Relaxed structures from a DFT study of Pb on Be's site in BeO (P63mc)

They can include metastable forms and reference structures, such as a clean host or a free molecule. Learned potentials proposed many of the starting structures, and made any amorphous part.

A periodic cell (Be111O112Pb), relaxed in r2SCAN with forces of up to 0.15 eV/Å left:
224
Lattice="-1.3454 11.6517 -4.3705 -9.4179 6.991 4.3705 9.4179 -2.3303 8.741" pbc="T T T"
O -1.345 8.557 -2.721
O -2.696 10.889 -2.717
O 0.01 10.888 -2.717
O -4.026 13.193 -2.716
Be -1.344 10.111 -2.183
Be -2.738 12.4 -2.018
O 0.002 3.59 -0.72
O -1.394 5.545 -0.534
O -2.699 7.8 -0.534
O 0.002 7.8 -0.533
O -4.044 10.092 -0.53
O -1.345 10.114 -0.524
O 1.354 10.095 -0.529
O -5.39 12.424 -0.528
O -6.703 14.735 -0.532
O -2.767 12.383 -0.408
Be -1.372 4.019 -0.021
Be -2.716 6.263 0.007
Be 0.002 6.26 -0.003
Be -4.04 8.552 0
Be -1.346 8.562 0.004
Be 1.357 8.554 0.004
Be -5.378 10.876 0.002
Be -6.723 13.197 0.001
Be -8.045 15.488 0.006
Be -9.315 17.773 -0.023
Pb 0.008 1.557 0.063
Be -2.705 10.851 0.053
Be 0.015 10.851 0.053
Be -4.062 13.204 0.052
O -4.019 8.548 1.65
O -6.679 8.564 1.601
O -8.032 10.907 1.6
O 2.674 10.881 1.649
O -6.716 13.219 1.65
O -4.023 3.879 1.653
O -1.327 3.887 1.655
O 1.333 3.885 1.656
O -5.373 6.21 1.656
O -2.69 6.224 1.66
O 0.004 6.222 1.653
O 2.699 6.22 1.663
O -1.339 8.545 1.656
O 1.35 8.546 1.656
O 4.036 8.548 1.658
O -5.369 10.883 1.655
O -2.689 10.858 1.688
O -0.003 10.859 1.687
O -9.419 13.215 1.653
O -4.047 13.214 1.686
O -1.344 13.205 1.659
O -8.065 15.531 1.657
O -5.379 15.54 1.651
Be -2.677 3.102 2.19
Be 2.682 3.098 2.191
Be -4.024 5.434 2.189
Be 1.349 5.449 2.195
Be 4.031 5.424 2.19
Be -1.342 5.451 2.194
Be -5.347 7.767 2.182
Be -2.679 7.774 2.193
Be 0.005 7.773 2.191
Be 2.689 7.77 2.194
Be -6.717 10.105 2.163
Be -4.034 10.096 2.201
Be -1.345 10.092 2.211
Be 1.34 10.096 2.202
Be 4.007 10.102 2.183
Be -5.382 12.433 2.201
Be -2.685 12.43 2.19
Be -0.003 12.431 2.19
Be -8.057 12.46 2.181
Be -9.415 14.772 2.188
Be -6.716 14.766 2.193
Be -4.043 14.764 2.205
Be -8.061 17.084 2.192
O 0.003 1.555 2.274
Be 1.398 0.747 2.353
Be 0.002 3.167 2.355
O -7.654 7.527 3.65
O 6.317 9.86 3.651
O 4.054 0.78 3.842
O -2.674 3.099 3.849
O 5.38 3.106 3.838
O -6.658 5.34 3.837
O -4.007 5.425 3.838
O 1.35 5.447 3.846
O 4.02 5.408 3.84
O -1.343 5.45 3.844
O 5.321 7.673 3.834
O -5.263 7.76 3.837
O -2.657 7.772 3.843
O 0.005 7.768 3.841
O 2.673 7.759 3.842
O -6.741 10.091 3.828
O -4.035 10.102 3.848
O 1.318 10.097 3.848
O 3.926 10.094 3.837
O -5.378 12.427 3.847
O -2.688 12.428 3.844
O 0.001 12.429 3.844
O -8.02 12.538 3.838
O -6.707 14.786 3.843
O -4.043 14.758 3.842
O 2.681 3.096 3.85
O -1.35 10.096 3.855
O 1.426 0.73 3.962
O 0.002 3.198 3.965
Be 0.003 1.552 4.335
Be -6.596 8.505 4.348
Be 6.632 8.454 4.348
Be 5.257 10.838 4.349
Be -8.041 11.011 4.35
Be -2.688 15.518 4.347
Be 4.038 -0.773 4.373
Be 2.722 1.55 4.423
Be 5.389 1.557 4.371
Be -4.021 3.876 4.372
Be -1.356 3.913 4.424
Be 1.362 3.91 4.424
Be 4.029 3.87 4.373
Be -5.342 6.194 4.365
Be -2.677 6.221 4.376
Be 0.004 6.218 4.38
Be 2.689 6.211 4.375
Be 5.359 6.169 4.374
Be -1.33 8.545 4.381
Be 1.338 8.544 4.377
Be 4.007 8.528 4.365
Be -3.983 8.55 4.379
Be -5.383 10.873 4.374
Be -2.691 10.879 4.377
Be -0.012 10.878 4.377
Be 2.643 10.877 4.382
Be -6.695 13.249 4.383
Be -4.032 13.2 4.372
Be -1.344 13.202 4.369
Be -5.373 15.551 4.376
O 6.685 -0.755 5.973
O 5.377 1.562 6.025
O 4.038 3.883 6.023
O 6.719 3.902 6.016
O -5.375 6.215 6.02
O -2.686 6.22 6.027
O 0.005 6.215 6.031
O 2.693 6.215 6.026
O 5.377 6.212 6.024
O -6.733 8.53 6.024
O -4.028 8.548 6.027
O -1.337 8.546 6.029
O 1.345 8.545 6.026
O 4.038 8.546 6.017
O -5.392 10.863 6.023
O -2.695 10.873 6.025
O -0.002 10.876 6.025
O 2.687 10.873 6.029
O -4.043 13.185 6.019
O -1.344 13.193 6.024
O 1.356 13.188 6.019
O -2.694 15.489 5.973
O 2.705 1.562 6.056
O -1.358 3.897 6.058
O 1.365 3.896 6.058
Be 6.724 0.785 6.533
Be 2.695 7.77 6.548
Be -4.049 14.731 6.549
Be -1.343 14.749 6.532
Be 4.039 0.779 6.57
Be 0.003 3.102 6.551
Be 2.703 3.11 6.576
Be 5.382 3.115 6.557
Be 8.059 3.138 6.55
Be -4.032 5.438 6.553
Be -1.342 5.446 6.572
Be 1.349 5.445 6.574
Be 4.038 5.433 6.556
Be 6.723 5.451 6.557
Be -5.369 7.766 6.562
Be -2.686 7.773 6.553
Be 0.004 7.767 6.563
Be 5.374 7.763 6.56
Be -4.038 10.097 6.56
Be -1.346 10.103 6.553
Be 1.34 10.101 6.556
Be 4.029 10.094 6.562
Be -2.692 12.423 6.556
Be 0.003 12.425 6.557
Be 2.701 12.42 6.56
O 4.039 0.778 8.217
O 6.743 0.773 8.198
O 0.002 3.099 8.194
O 2.702 3.106 8.214
O 5.382 3.112 8.211
O -4.036 5.443 8.198
O -1.341 5.445 8.222
O 1.346 5.445 8.225
O 4.042 5.432 8.2
O -2.691 7.777 8.189
O 0.004 7.769 8.216
O 2.7 7.774 8.187
O -1.348 10.108 8.197
O 1.343 10.106 8.199
O -2.69 12.424 8.208
O 0.001 12.423 8.211
O -1.342 14.773 8.197
Be 2.693 1.552 8.742
Be 5.385 1.556 8.742
Be 1.347 3.866 8.718
Be 4.039 3.884 8.745
Be -2.703 6.23 8.719
Be 2.711 6.226 8.717
Be -1.356 8.558 8.715
Be 1.363 8.557 8.716
Be -2.693 10.877 8.738
Be -0.003 10.874 8.739
Be -1.344 13.205 8.738
Be 0.002 6.219 8.762
O 1.355 3.837 10.343
O -1.379 8.578 10.34
O 0.004 6.217 10.454
Be -1.446 5.38 10.839
Be 1.453 5.379 10.839
Be 0.003 7.891 10.839
Be 2.71 3.079 10.922

A periodic cell (Be111O112Pb, charge -2), relaxed in r2SCAN with forces of up to 0.25 eV/Å left:
224
Lattice="-1.3454 11.6517 -4.3705 -9.4179 6.991 4.3705 9.4179 -2.3303 8.741" pbc="T T T"
O -1.341 8.548 -2.718
O -2.691 10.893 -2.717
O 0.024 10.86 -2.712
O -4.086 13.203 -2.629
Be -1.335 10.117 -2.189
Be -2.78 12.421 -2.011
O 0.085 3.654 -0.787
O -1.389 5.523 -0.516
O -2.695 7.794 -0.529
O 0.005 7.793 -0.526
O -4.045 10.08 -0.531
O -1.343 10.109 -0.522
O 1.369 10.082 -0.524
O -5.411 12.416 -0.51
O -6.702 14.725 -0.527
O -2.809 12.357 -0.388
Be -1.346 3.792 0.006
Be -2.7 6.237 0.01
Be -0.009 6.229 -0.001
Be -4.041 8.543 0.005
Be 1.362 8.547 0.007
Be -1.342 8.556 0.003
Be -5.376 10.874 0.001
Be 0.027 10.854 0.037
Be -6.727 13.194 0.01
Be -8.045 15.478 0.016
Be -2.708 10.841 0.054
Be -4.077 13.202 0.057
Pb -0.066 1.65 0.192
O -6.67 8.589 1.561
O -8.007 10.913 1.567
O -1.342 13.201 1.636
O -4.039 3.893 1.66
O -1.357 3.945 1.738
O 1.331 3.894 1.663
O -5.385 6.218 1.659
O -2.702 6.241 1.668
O 0.008 6.231 1.663
O 2.711 6.227 1.669
O -4.025 8.55 1.654
O -1.335 8.546 1.658
O 1.361 8.546 1.661
O 4.053 8.551 1.662
O -5.354 10.888 1.652
O -2.682 10.851 1.69
O 0.007 10.856 1.681
O 2.69 10.881 1.654
O -9.415 13.203 1.66
O -6.714 13.218 1.659
O -4.049 13.219 1.692
O -8.062 15.514 1.671
O -5.383 15.545 1.659
Be -2.688 3.114 2.215
Be 2.68 3.091 2.184
Be -4.036 5.443 2.192
Be 4.04 5.425 2.188
Be -1.356 5.474 2.204
Be 1.353 5.453 2.191
Be -5.384 7.773 2.212
Be -2.689 7.782 2.195
Be 0.013 7.775 2.188
Be 2.708 7.779 2.201
Be -6.71 10.104 2.153
Be -4.031 10.094 2.202
Be -1.335 10.092 2.205
Be 1.357 10.102 2.201
Be 4.05 10.114 2.227
Be -8.056 12.446 2.196
Be -5.378 12.432 2.203
Be -2.674 12.435 2.168
Be -0.006 12.435 2.166
Be -9.414 14.76 2.197
Be -6.715 14.763 2.202
Be -4.044 14.767 2.202
Be -8.061 17.08 2.19
Be 1.379 0.767 2.255
O -0.033 1.584 2.418
Be -0.03 3.208 2.376
O -7.542 7.425 3.503
O 6.354 9.755 3.582
O 4.069 0.774 3.842
O 2.684 3.1 3.849
O 5.385 3.108 3.833
O -4.01 5.432 3.843
O 4.025 5.401 3.838
O 1.361 5.465 3.846
O 5.326 7.641 3.838
O -2.653 7.785 3.846
O 0.015 7.78 3.841
O 2.688 7.768 3.843
O -6.706 10.112 3.808
O -4.02 10.109 3.848
O 1.333 10.101 3.845
O 3.965 10.101 3.846
O -5.366 12.432 3.849
O -2.683 12.428 3.834
O 0 12.428 3.833
O -4.041 14.757 3.835
O 1.455 0.712 3.941
O -2.683 3.111 3.879
O -6.652 5.301 3.855
O -1.347 5.483 3.865
O -5.253 7.774 3.856
O -1.338 10.1 3.852
O -7.993 12.559 3.85
O -6.693 14.791 3.851
O 0.004 3.255 3.989
Be 0.006 1.549 4.203
Be -7.989 6.175 4.321
Be 6.669 8.44 4.323
Be -6.731 8.49 4.336
Be -8.014 10.994 4.328
Be -2.679 15.511 4.328
Be 4.049 -0.775 4.379
Be 2.723 1.541 4.404
Be 5.39 1.557 4.366
Be -4.029 3.883 4.38
Be -1.363 3.935 4.43
Be 1.371 3.924 4.424
Be 4.031 3.866 4.37
Be -5.363 6.207 4.361
Be -2.685 6.235 4.379
Be 0.009 6.23 4.378
Be 2.702 6.222 4.369
Be 5.367 6.158 4.377
Be -3.994 8.555 4.384
Be -1.324 8.55 4.377
Be 1.356 8.554 4.371
Be 4.044 8.564 4.359
Be -5.376 10.866 4.368
Be -2.684 10.882 4.37
Be 0.004 10.882 4.369
Be 2.694 10.878 4.376
Be -4.024 13.201 4.37
Be -1.34 13.199 4.356
Be 1.343 13.204 4.372
Be -6.683 13.256 4.39
Be -5.361 15.557 4.386
O -2.68 15.464 5.931
O 2.706 1.562 6.044
O 5.367 1.573 6.001
O 4.043 3.886 6.016
O 6.726 3.892 6.021
O -5.37 6.212 6.025
O -2.685 6.227 6.03
O 0.01 6.221 6.028
O 2.701 6.218 6.019
O 5.386 6.204 6.026
O -6.691 8.535 6.046
O -1.328 8.548 6.025
O 1.351 8.548 6.02
O 4.044 8.546 6.019
O -4.011 8.553 6.033
O -5.387 10.868 6.021
O -2.689 10.869 6.02
O -0.001 10.872 6.019
O 2.675 10.876 6.03
O -4.034 13.182 6.017
O -1.342 13.175 6.011
O 1.349 13.189 6.021
O -1.363 3.907 6.061
O 1.374 3.903 6.054
Be 6.714 0.794 6.526
Be 0.005 3.091 6.52
Be 2.707 7.774 6.536
Be -1.337 14.739 6.516
Be 4.041 0.781 6.567
Be 2.709 3.107 6.566
Be 5.384 3.114 6.561
Be 8.068 3.108 6.592
Be -4.033 5.444 6.556
Be 1.355 5.447 6.568
Be 4.045 5.433 6.553
Be 6.732 5.441 6.564
Be -1.339 5.452 6.572
Be -5.363 7.768 6.558
Be -2.68 7.777 6.555
Be 0.012 7.77 6.559
Be 5.384 7.766 6.554
Be -4.036 10.098 6.556
Be -1.341 10.102 6.552
Be 1.343 10.106 6.551
Be 4.013 10.101 6.567
Be -2.686 12.418 6.555
Be 0.007 12.422 6.557
Be 2.696 12.425 6.56
Be -4.029 14.739 6.558
O 6.637 0.848 8.139
O 4.017 0.785 8.213
O 0.002 3.089 8.161
O 2.703 3.104 8.198
O 5.363 3.134 8.211
O -4.025 5.443 8.2
O -1.334 5.446 8.212
O 1.35 5.445 8.205
O 4.042 5.433 8.19
O -2.683 7.778 8.186
O 0.011 7.77 8.204
O 2.706 7.776 8.167
O -1.343 10.101 8.195
O 1.34 10.106 8.194
O -2.683 12.407 8.207
O 0.006 12.402 8.212
O -1.33 14.727 8.18
Be 5.36 1.573 8.734
Be 1.344 3.857 8.694
Be 4.031 3.891 8.749
Be -2.693 6.23 8.725
Be 2.714 6.231 8.704
Be -1.349 8.554 8.721
Be 1.374 8.557 8.703
Be -2.685 10.868 8.746
Be -0.002 10.864 8.748
Be -1.332 13.196 8.737
Be 6.9 -0.696 8.767
Be 0.01 6.218 8.762
O 1.337 3.807 10.289
O -2.713 6.24 10.336
O -1.372 8.57 10.331
O 0.015 6.217 10.422
Be -1.404 5.367 10.837
Be 1.448 5.371 10.822
Be 0.029 7.871 10.835
Be 2.69 3.103 10.944

A periodic cell (Be111O112Pb, charge -4), relaxed in r2SCAN with forces of up to 0.18 eV/Å left:
224
Lattice="-1.3454 11.6517 -4.3705 -9.4179 6.991 4.3705 9.4179 -2.3303 8.741" pbc="T T T"
O -1.341 8.541 -2.712
O -2.712 10.839 -2.642
O 0.035 10.837 -2.64
O -4.08 13.199 -2.641
Be -1.339 10.103 -2.158
Be -2.752 12.391 -2.052
O -0.004 3.779 -0.923
O -1.409 5.597 -0.516
O -2.711 7.812 -0.522
O 0.007 7.807 -0.52
O -4.061 10.077 -0.519
O -1.343 10.104 -0.492
O 1.378 10.076 -0.507
O -5.415 12.42 -0.516
O -6.706 14.722 -0.523
O -2.814 12.357 -0.391
Be -1.275 3.647 0.012
Be -2.703 6.249 0.014
Be -0.002 6.207 -0.01
Be -4.052 8.547 0.015
Be -1.344 8.548 0.009
Be 1.365 8.54 0.011
Be -5.379 10.877 -0.003
Be -6.735 13.193 0.018
Be -4.078 13.198 0.049
Be -8.055 15.507 0.017
Be -5.381 15.532 0.004
Be -2.717 10.842 0.051
Be 0.033 10.839 0.052
Pb 0.002 1.562 0.258
O -6.666 8.6 1.531
O -7.998 10.903 1.533
O -5.349 10.896 1.641
O -1.343 13.2 1.64
O -4.038 3.887 1.659
O -1.362 3.93 1.731
O 1.363 3.933 1.731
O -5.39 6.214 1.655
O -2.711 6.241 1.674
O 0.004 6.233 1.671
O 2.721 6.24 1.678
O -1.339 8.544 1.665
O 1.36 8.547 1.667
O -4.028 8.553 1.657
O 4.054 8.562 1.656
O -2.685 10.853 1.693
O 0.005 10.851 1.694
O 2.686 10.884 1.66
O -9.418 13.199 1.655
O -6.72 13.209 1.662
O -4.051 13.219 1.687
O -8.06 15.504 1.676
O -5.386 15.539 1.654
Be -6.709 10.109 2.139
Be -2.685 3.105 2.21
Be 2.684 3.103 2.21
Be -4.044 5.443 2.198
Be 4.047 5.436 2.193
Be -1.356 5.463 2.183
Be 1.363 5.464 2.187
Be -5.406 7.769 2.249
Be -2.699 7.78 2.199
Be 0.011 7.77 2.186
Be 2.719 7.784 2.203
Be -4.038 10.092 2.202
Be -1.342 10.09 2.206
Be 1.36 10.1 2.206
Be 4.072 10.111 2.244
Be -8.083 12.408 2.248
Be -5.387 12.433 2.207
Be -2.679 12.436 2.165
Be -0.008 12.434 2.166
Be -9.415 14.75 2.202
Be -6.722 14.748 2.207
Be -4.05 14.765 2.194
Be -8.056 17.067 2.193
Be 1.412 0.737 2.32
Be 0.001 3.184 2.317
O 0.003 1.555 2.459
O -7.49 7.441 3.447
O 6.159 9.761 3.444
O 5.385 3.106 3.835
O -4.003 5.416 3.843
O 4.021 5.393 3.842
O 5.29 7.635 3.843
O -5.207 7.739 3.845
O -2.641 7.785 3.846
O 0.011 7.783 3.84
O 2.674 7.767 3.844
O -6.672 10.139 3.772
O -4.018 10.113 3.847
O 1.312 10.106 3.849
O -2.685 12.432 3.831
O 0.001 12.432 3.832
O -4.041 14.76 3.823
O 4.076 0.77 3.851
O -2.686 3.103 3.873
O 2.69 3.097 3.874
O -6.643 5.309 3.856
O -1.346 5.478 3.855
O 1.36 5.474 3.857
O -1.344 10.105 3.852
O 3.9 10.1 3.856
O -5.359 12.441 3.851
O -8.005 12.568 3.863
O -6.691 14.788 3.855
O 1.471 0.701 3.981
O 0.002 3.251 3.981
Be 0.002 1.549 4.185
Be 4.053 -0.78 4.386
Be 2.736 1.539 4.418
Be 5.39 1.557 4.366
Be -1.361 3.929 4.411
Be 1.364 3.926 4.413
Be 4.034 3.87 4.376
Be -5.391 6.222 4.353
Be -2.691 6.23 4.364
Be 0.007 6.229 4.368
Be 2.705 6.226 4.365
Be 5.372 6.19 4.375
Be -8.19 6.358 4.365
Be -4.01 8.547 4.374
Be -6.985 8.615 4.383
Be -1.326 8.553 4.37
Be 1.356 8.556 4.366
Be 4.066 8.558 4.35
Be 6.91 8.724 4.379
Be -8.136 10.703 4.366
Be -5.385 10.875 4.364
Be -2.693 10.885 4.367
Be -0.005 10.887 4.369
Be 2.672 10.881 4.385
Be -6.706 13.231 4.392
Be -4.028 13.21 4.38
Be -1.343 13.201 4.352
Be -5.363 15.553 4.387
O -2.668 15.461 5.899
O 5.361 1.576 6.008
O -1.366 3.905 6.049
O 1.372 3.901 6.05
O 4.043 3.883 6.023
O 6.72 3.893 6.02
O -5.37 6.209 6.031
O -2.689 6.224 6.017
O 0.006 6.222 6.018
O 2.7 6.218 6.017
O 5.378 6.19 6.031
O 4.039 8.547 6.021
O -4.01 8.558 6.027
O -1.329 8.554 6.015
O 1.347 8.552 6.014
O -5.381 10.872 6.025
O -2.692 10.872 6.015
O -0.004 10.877 6.015
O 2.667 10.883 6.035
O -4.028 13.191 6.019
O -1.342 13.169 5.997
O 1.346 13.192 6.023
O 2.708 1.563 6.057
O -6.684 8.538 6.096
Be 6.719 0.793 6.511
Be 0.002 3.09 6.51
Be -4.043 5.439 6.545
Be -5.36 7.767 6.548
Be -2.686 7.78 6.533
Be 0.01 7.773 6.548
Be 2.709 7.779 6.526
Be -1.345 10.112 6.547
Be -1.341 14.74 6.505
Be 4.043 0.778 6.575
Be 2.71 3.109 6.567
Be 5.391 3.115 6.566
Be 8.085 3.089 6.622
Be -1.344 5.45 6.556
Be 1.354 5.448 6.557
Be 4.046 5.43 6.552
Be 6.731 5.438 6.567
Be 5.377 7.749 6.551
Be -4.039 10.1 6.553
Be 1.34 10.111 6.552
Be 4.016 10.101 6.557
Be -2.691 12.427 6.558
Be 0.005 12.43 6.562
Be 2.69 12.431 6.567
Be -4.012 14.78 6.615
O 6.67 0.813 8.144
O 0.004 3.088 8.145
O 2.704 7.778 8.149
O -1.336 14.689 8.14
O 4.02 0.79 8.219
O 2.701 3.105 8.195
O 5.364 3.125 8.216
O -4.029 5.438 8.184
O -1.339 5.448 8.19
O 1.346 5.446 8.191
O 4.039 5.427 8.186
O -2.692 7.784 8.152
O 0.005 7.773 8.184
O -1.345 10.109 8.179
O 1.336 10.108 8.186
O -2.688 12.403 8.207
O 0.004 12.402 8.213
Be 6.917 -0.741 8.734
Be 5.387 1.559 8.737
Be -1.334 3.857 8.687
Be 1.341 3.858 8.689
Be -2.707 6.239 8.691
Be 0.004 6.221 8.746
Be 2.717 6.235 8.691
Be -1.364 8.561 8.691
Be 1.375 8.559 8.691
Be -1.342 13.204 8.734
Be 2.691 1.561 8.752
Be 4.03 3.887 8.757
Be -2.686 10.873 8.75
Be -0.003 10.868 8.754
O 1.333 3.811 10.273
O -2.742 6.274 10.274
O -1.413 8.575 10.273
O 0.004 6.219 10.393
Be -1.433 5.384 10.791
Be 1.444 5.386 10.793
Be 0.002 7.88 10.794
Be 2.677 3.125 10.984

A periodic cell (Be111O112Pb, charge -3, atomic moments summing to 0.6 μB), relaxed in r2SCAN with forces of up to 0.28 eV/Å left:
224
Lattice="-1.3454 11.6517 -4.3705 -9.4179 6.991 4.3705 9.4179 -2.3303 8.741" pbc="T T T"
O -1.344 8.539 -2.72
O -2.725 10.839 -2.664
O -4.086 13.194 -2.653
O 0.032 10.824 -2.643
Be -1.345 10.099 -2.167
Be -2.77 12.385 -2.032
O 0.039 3.724 -0.883
O -1.398 5.581 -0.529
O -2.71 7.807 -0.53
O 0.01 7.8 -0.525
O -4.064 10.075 -0.521
O -1.348 10.104 -0.5
O 1.378 10.076 -0.511
O -5.418 12.421 -0.519
O -6.709 14.731 -0.531
O -2.823 12.352 -0.392
Be -1.262 3.611 0.035
Be -2.697 6.24 0.003
Be -0.014 6.214 -0.015
Be -4.05 8.542 0.007
Be -1.346 8.548 0.002
Be 1.364 8.542 0.007
Be 0.03 10.843 0.042
Be -5.384 10.876 -0.003
Be -6.737 13.2 0.008
Be -8.058 15.516 0.009
Be -2.718 10.838 0.051
Be -4.083 13.2 0.05
Pb -0.038 1.52 0.236
O -6.663 8.603 1.529
O -7.998 10.907 1.536
O -5.352 10.894 1.644
O -1.343 13.201 1.633
O -4.04 3.891 1.653
O -1.371 3.932 1.731
O 1.349 3.915 1.678
O -5.389 6.222 1.656
O -2.709 6.239 1.665
O 0.005 6.23 1.66
O 2.716 6.234 1.669
O -1.338 8.543 1.658
O 1.359 8.545 1.663
O -4.027 8.552 1.655
O 4.052 8.559 1.658
O -2.683 10.853 1.69
O 0.004 10.852 1.686
O 2.684 10.882 1.654
O -9.413 13.2 1.651
O -6.718 13.213 1.656
O -4.051 13.221 1.686
O -8.061 15.506 1.669
O -5.384 15.544 1.65
Be -6.712 10.11 2.139
Be -2.691 3.107 2.207
Be 2.675 3.095 2.179
Be -4.042 5.445 2.19
Be 4.042 5.432 2.185
Be -1.359 5.463 2.181
Be 1.354 5.454 2.181
Be -5.394 7.775 2.21
Be -2.693 7.777 2.19
Be 0.009 7.769 2.182
Be 2.711 7.78 2.195
Be -4.034 10.097 2.198
Be -1.34 10.09 2.202
Be 1.353 10.099 2.2
Be 4.05 10.116 2.216
Be -8.072 12.423 2.211
Be -5.383 12.434 2.201
Be -2.677 12.437 2.162
Be -0.009 12.436 2.161
Be -9.416 14.752 2.195
Be -6.72 14.755 2.195
Be -4.048 14.767 2.192
Be -8.058 17.063 2.191
Be 1.393 0.726 2.294
Be -0.019 3.176 2.306
O -0.013 1.552 2.455
O -7.506 7.486 3.463
O 6.223 9.796 3.503
O 4.071 0.772 3.84
O 2.684 3.097 3.848
O 5.381 3.109 3.829
O -6.657 5.328 3.85
O -4.013 5.432 3.839
O 4.025 5.403 3.834
O 1.36 5.469 3.842
O 5.33 7.655 3.846
O -2.65 7.786 3.841
O 0.012 7.78 3.836
O 2.685 7.768 3.838
O -6.689 10.122 3.79
O -4.018 10.112 3.844
O -1.343 10.104 3.848
O 1.32 10.104 3.844
O -5.362 12.439 3.847
O -2.685 12.434 3.829
O 0.002 12.432 3.827
O -6.693 14.788 3.847
O -4.041 14.762 3.826
O -2.689 3.105 3.869
O -1.349 5.479 3.853
O -5.238 7.78 3.853
O 3.923 10.107 3.851
O -7.989 12.549 3.857
O 1.47 0.704 3.963
O 0.002 3.253 3.968
Be 0.002 1.551 4.18
Be -6.707 8.523 4.316
Be 6.738 8.552 4.336
Be -8.077 10.915 4.319
Be -1.34 13.202 4.349
Be 4.05 -0.778 4.377
Be 2.731 1.542 4.408
Be 5.389 1.559 4.361
Be -4.037 3.884 4.37
Be -1.36 3.929 4.408
Be 1.363 3.923 4.406
Be 4.029 3.868 4.367
Be -5.392 6.207 4.356
Be -2.689 6.231 4.365
Be 0.006 6.227 4.364
Be 2.701 6.221 4.362
Be 5.372 6.175 4.375
Be -8.199 6.376 4.379
Be -3.988 8.558 4.379
Be -1.325 8.552 4.367
Be 1.353 8.554 4.364
Be 4.048 8.554 4.356
Be -5.379 10.877 4.361
Be -2.689 10.888 4.364
Be -0.005 10.887 4.365
Be 2.666 10.887 4.379
Be -6.69 13.246 4.387
Be -4.025 13.209 4.369
Be -5.364 15.554 4.379
O -2.678 15.471 5.915
O 2.706 1.563 6.047
O 5.362 1.572 6.003
O -1.365 3.905 6.047
O 1.369 3.9 6.043
O 4.038 3.882 6.014
O 6.719 3.891 6.014
O -5.372 6.213 6.027
O -2.688 6.225 6.017
O 0.006 6.221 6.014
O 2.697 6.217 6.01
O 5.376 6.19 6.024
O -6.698 8.531 6.046
O 4.034 8.545 6.014
O -4.012 8.557 6.026
O -1.331 8.551 6.012
O 1.345 8.551 6.009
O -5.385 10.871 6.018
O -2.692 10.872 6.013
O -0.004 10.876 6.011
O 2.666 10.882 6.027
O -4.031 13.193 6.016
O -1.345 13.175 5.996
O 1.344 13.195 6.019
Be 6.719 0.794 6.516
Be 0.001 3.091 6.51
Be -4.04 5.443 6.544
Be 4.042 5.427 6.546
Be -2.684 7.778 6.539
Be 0.008 7.771 6.547
Be 2.701 7.776 6.526
Be -1.345 10.108 6.545
Be 1.338 10.11 6.548
Be -1.34 14.742 6.509
Be 4.04 0.782 6.568
Be 2.704 3.109 6.561
Be 5.388 3.113 6.558
Be 8.078 3.096 6.611
Be 1.351 5.446 6.554
Be 6.731 5.435 6.561
Be -1.343 5.45 6.556
Be 5.368 7.744 6.561
Be -5.365 7.768 6.551
Be -4.039 10.101 6.552
Be 4.007 10.1 6.563
Be -2.688 12.424 6.552
Be 0.004 12.43 6.556
Be 2.689 12.435 6.56
Be -4.02 14.76 6.576
O 6.669 0.8 8.148
O 2.701 7.778 8.149
O -1.357 14.697 8.146
O 4.019 0.79 8.212
O 0.003 3.092 8.152
O 2.702 3.106 8.192
O 5.364 3.124 8.208
O -4.029 5.44 8.187
O -1.34 5.447 8.193
O 1.346 5.445 8.189
O 4.039 5.425 8.181
O -2.691 7.783 8.161
O 0.004 7.773 8.184
O -1.346 10.107 8.18
O 1.335 10.109 8.183
O -2.691 12.404 8.201
O 0.004 12.406 8.207
Be 6.779 -0.763 8.719
Be 2.689 1.562 8.746
Be 5.385 1.565 8.732
Be -1.333 3.862 8.69
Be 1.343 3.86 8.691
Be -2.702 6.237 8.697
Be 0.005 6.221 8.744
Be 2.714 6.234 8.684
Be -1.36 8.56 8.7
Be 1.371 8.559 8.687
Be -2.687 10.871 8.745
Be -0.004 10.87 8.747
Be -1.338 13.2 8.729
Be 4.03 3.887 8.751
O 1.332 3.822 10.284
O -2.737 6.26 10.292
O -1.4 8.571 10.292
O 0.004 6.219 10.394
Be -1.425 5.389 10.802
Be 1.444 5.397 10.795
Be 0.014 7.877 10.809
Be 2.674 3.121 10.974
